compound & symmetry & observed & theory & result \\
\hline
NiTi2O5 & C2/c & - & HSE06 & size of the largest magnetic moment inside any nickel atomic sphere 1.71 μB \\
Ce4CI2Br3 & #12 & - & HSE06 & size of the largest magnetic moment inside any cerium atomic sphere 1.03 μB \\
IrCa7N6 & #72 & - & HSE06 & size of the largest magnetic moment inside any iridium atomic sphere 0.94 μB; size of the largest magnetic moment inside any nitrogen atomic sphere 0.21 μB \\
Li2Fe(HPO4)(PO4) & P21 & - & HSE06 & size of the largest magnetic moment inside any iron atomic sphere 4.09 μB \\
NiCaRb2F6 & #225 & - & HSE06 & size of the largest magnetic moment inside any nickel atomic sphere 1.77 μB \\
MnSnO4 & Cmmm & - & HSE06 & size of the largest magnetic moment inside any manganese atomic sphere 2.67 μB \\
TlCrS2O8 & #147 & - & HSE06 & size of the largest magnetic moment inside any chromium atomic sphere 2.47 μB \\
Bi2FeGaO6 & P1 & - & HSE06 & size of the largest magnetic moment inside any iron atomic sphere 3.81 μB; size of the largest magnetic moment inside any oxygen atomic sphere 0.22 μB \\
Co2VO3(PO4) & Cm & - & HSE06 & size of the largest magnetic moment inside any cobalt atomic sphere 2.61 μB \\
PbFe3P4O14 & #14 & - & HSE06 & size of the largest magnetic moment inside any iron atomic sphere 3.51 μB \\
NaPbMnO4 & Imma & - & HSE06 & size of the largest magnetic moment inside any manganese atomic sphere 3.41 μB \\
URb2Br6 & #14 & - & HSE06 & size of the largest magnetic moment inside any uranium atomic sphere 1.94 μB \\
Mn2CoLi3O6 & #5 & - & HSE06 & size of the largest magnetic moment inside any manganese atomic sphere 3.33 μB; size of the largest magnetic moment inside any cobalt atomic sphere 2.60 μB; size of the largest magnetic moment inside any oxygen atomic sphere 0.11 μB \\
Mg3CrN3 & Cmcm & - & HSE06 & size of the largest magnetic moment inside any chromium atomic sphere 0.81 μB \\
TlCrSnBr6 & P312 & - & HSE06 & size of the largest magnetic moment inside any chromium atomic sphere 2.92 μB \\
Ag2HgAuF8 & P-1 & - & HSE06 & size of the largest magnetic moment inside any silver atomic sphere 0.33 μB \\
perovskite KVF3 & Pm-3m & - & HSE06 & size of the largest magnetic moment inside any vanadium atomic sphere 2.26 μB \\
C18H10CuN4O4 & #2 & - & HSE06 & size of the largest magnetic moment inside any copper atomic sphere 0.75 μB \\
MnFe3P4O16 & #6 & - & HSE06 & size of the largest magnetic moment inside any iron atomic sphere 4.03 μB; size of the largest magnetic moment inside any manganese atomic sphere 3.28 μB \\
Co2Sr2O5 & #123 & SrCoO2.5 (Ima2): ordered moment = 3.12 μB (for Co, give or take 0.13, the larger of two, on the octahedral site, at 10 K, by neutron diffraction, on a powder) & HSE06 & size of the largest magnetic moment inside any cobalt atomic sphere 2.93 μB \\
CoLu2BaO5 & #62 & - & HSE06 & size of the largest magnetic moment inside any cobalt atomic sphere 2.51 μB \\
Cu12Sb4S13 & I-43m & - & HSE06 & size of the largest magnetic moment inside any copper atomic sphere 0.14 μB \\
MoBaF7 & #14 & - & HSE06 & size of the largest magnetic moment inside any molybdenum atomic sphere 0.51 μB \\
V4O3F9 & #1 & - & HSE06 & size of the largest magnetic moment inside any vanadium atomic sphere 1.43 μB; size of the largest magnetic moment inside any oxygen atomic sphere 0.18 μB \\